Calculated properties

Calculations on a neutral Si-on-Co antisite defect (SiCo) (next to 4 Co, 4 Ir and 5 Si) in IrCo₃Si₂ (No. 26) (supercell of 24 atoms) with PBEsol+DMFT yield a max. long-lived d moment (PM state) of 0.582 Bohr magnetons and a maximum instantaneous local moment of a d shell of 1.475 Bohr magnetons.

Calculations on BaRh₂B₂ (No. 139) with MACE-MPA-0 (machine-learned potential) yield a volume per atom of 18.1 Å³ per atom. Experimentally, it has a volume of 17.24 Å³/atom (diffraction).

Calculations on a neutral Te vacancy in BaGa2Se2Te2 (Cccm) (42-atom cell, from the pure elements) with GGA-PBEsol yield an energy of formation of 2.05 eV.

With HSE, we obtain for a (010) slab of V₃W₂Mo₃ (No. 71) (10.9-Å-thick slab) (remark: doubtful: it includes the strain energy of another functional's geometry) a surface formation energy of 3.27 J/m2.